Computed values

* wolframite WNiO4: vdW-DF-cx (remark: without LO-TO splitting) highest zone-center phonon frequency 826 cm⁻¹ [measured: highest zone-centre phonon 891 cm⁻¹ (wolframite, monoclinic, powder, Raman)]
* KTP-type RbTiO5P: r2SCAN meta-GGA isotropic shear modulus 55.3 GPa, isotropic Young's modulus 138 GPa, isotropic Poisson's ratio 0.244, elastic constant C12 44.9 GPa, elastic constant C13 49.7 GPa, elastic constant C33 170 GPa
* magnesite (MgCO3): r2SCAN0 volume 9.1 Å³ per atom [measured: volume 9.31 Å³/atom (diffraction)]
* Sn3MgCs2Se8 (P212121), r2SCAN+rVV10 optimized structure: HSE06 with spin-orbit coupling calculated least direct gap 2.07 eV [measured: band gap 1.92 eV (orthorhombic)]